Computed values

| crystal | space group | case | theory | remark | result | observed |
|---|---|---|---|---|---|---|
| Cu6CrO8 | Fm-3m | neutral copper vacancy (VCu), 30-atom supercell, elemental reference states | GGA-PBEsol | - | formation energy 1.63 eV | - |
| Mg4Zn4S5Te3 | P3m1 | neutral Te interstitial, 64-atom cell | HSE | - | largest shift of a host atom 1.393 Å | - |
| stannite Cu2CdGeSe4 | I-42m | Mo substituting for Ge, 1 in 5 | r2SCAN+D3(BJ)-ATM | - | substitution energy 0.62 eV | - |
| ScAs | - | (001) film, about 14 Å thick, with Ti for the outermost Sc | LDA | - | density of states within about 0.2 eV of the Fermi level 0.588 states/eV per atom | - |
| CdHgZn2S4 | Pm | - | HSE | - | lattice constant a 6.910 Å; lattice constant b 3.994 Å; lattice constant c 6.980 Å | - |
| Au3Sb2 | - | (0001)-cut slab, about 8 Å thick, with nickel in place of the outermost gold | HISS | - | work function 4.46 eV | - |
| AgCu7 | P2/m | neutral Ag vacancy, 32-atom cell | r²SCAN | - | density of states within about 0.4 eV of the Fermi level 0.283 states/eV per atom | - |
| HfPd3Al2 | P-3m1 | - | SevenNet-0 (machine-learned potential) | without LO-TO splitting | highest zone-center phonon frequency 310 cm⁻¹ | - |
| Ti3Ni4As4 | I-42m | - | r²SCAN | - | computed widest gap near the Fermi level 0.897 eV; computed gap between filled and empty levels 0.897 eV | - |
| Na2Li2PbSb2 | R-3m | - | MS2 | doubtful: it includes the strain energy of another functional's geometry | formation energy -0.42 eV per atom | - |
| W3MoS5Te3 | P3m1 | - | optB88-vdW | - | computed gap between filled and empty levels 0.000 eV | - |
| Rh2O3(II)-type ferric oxide | - | - | GGA-PBEsol | doubtful | formation energy -1.26 eV per atom | Fe2O3 (haematite, R-3c): formation enthalpy = -824.2 kJ/mol (298.15 K) |
| Pd4Cu5 | Immm | - | MEAM (force field) | - | bulk modulus 167 GPa | - |
| Sc3Co2In4 | P-6 | - | HSE | - | density of states within about 0.4 eV of the Fermi level 0.292 states/eV per atom; spin polarisation near the Fermi level 4.82 %; largest spin moment on one atom 1.344 μB | - |
| (100) Ga4P3Sb surface | I-42m | 14.0 Å slab | rev-vdW-DF2 | - | electron affinity 4.58 eV | - |
| (111) L12 TiRh3 surface | - | 11.0 Å slab | GGA-PBEsol | - | density of states within about 0.2 eV of the Fermi level 1.030 states/eV per atom | - |
| Ga3Al5P2As6 | R3m | neutral interstitial hydrogen atom (H_i), 48-atom supercell, elemental reference states | r²SCAN | - | formation energy 1.85 eV | - |
| Cs2NbClI5 | I4mm | chlorine-site tellurium (TeCl), 1-in-4 replacement | GGA-PBEsol | - | substitution energy 1.63 eV | - |
| CaPb2O2Cl2 | - | neutral chlorine vacancy (VCl) in a sheet, 35-atom supercell | GGA-PBEsol | doubtful | work function 3.23 eV | - |
| (110) TiNbVIr surface | F-43m | 8.7 Å slab | HSE | - | computed band gap 0.00 eV | - |
| Cs2AgAuCl6 | I4/mmm | (100) surface, 3.6 Å film | r²SCAN | - | surface energy 0.17 J/m² | - |
| GeBi4Te7 | P-3m1 | - | HSE | - | computed widest gap near the Fermi level 0.964 eV; computed gap between filled and empty levels 0.964 eV | band gap = 0.17 eV (layered, alternating Bi2Te3 quintuple and GeBi2Te4 septuple layers, PbBi4Te7 type, single crystal, 23 K, ARPES) |
| BiSeBr | - | neutral Se vacancy in a sheet, 36-atom cell, from the pure elements | PET-OMat-S (machine-learned potential) | - | formation energy 1.99 eV | - |
| In3AlP2As2 | C2 | neutral aluminum on the arsenic site (AlAs), 32-atom supercell | HSE03 | doubtful | computed widest gap near the Fermi level 0.525 eV; net spin moment of the cell 0.000 μB | - |